DFT results

compound	symmetry	system	functional	result	experiment
wurtzite aluminum nitride	P6_3mc	-	DD-r²SCANH	computed band gap 6.55 eV	band gap 6.2 eV (2H, direct)
cotunnite hafnium oxide	-	uniaxial [010] strain of -3%	r2SCAN meta-GGA	volume 9.8 Å³ per atom	unstrained HfO2 (P21/c): volume 11.53 Å³/atom (diffraction)
FeGa	P6/mmm	-	r2SCAN meta-GGA	lowest optical phonon at the zone centre (negative if imaginary) 104.1 cm⁻¹	-
La2Ir3Ga	R-3m	-	r2SCAN meta-GGA	resistivity from phonons at 300 K (in the basal plane) 33.04 μΩ cm; resistivity from phonons at 300 K (along c) 32.92 μΩ cm; electron-phonon coupling constant λ 0.379; electrons' mean free path at 300 K 6.381 nm	-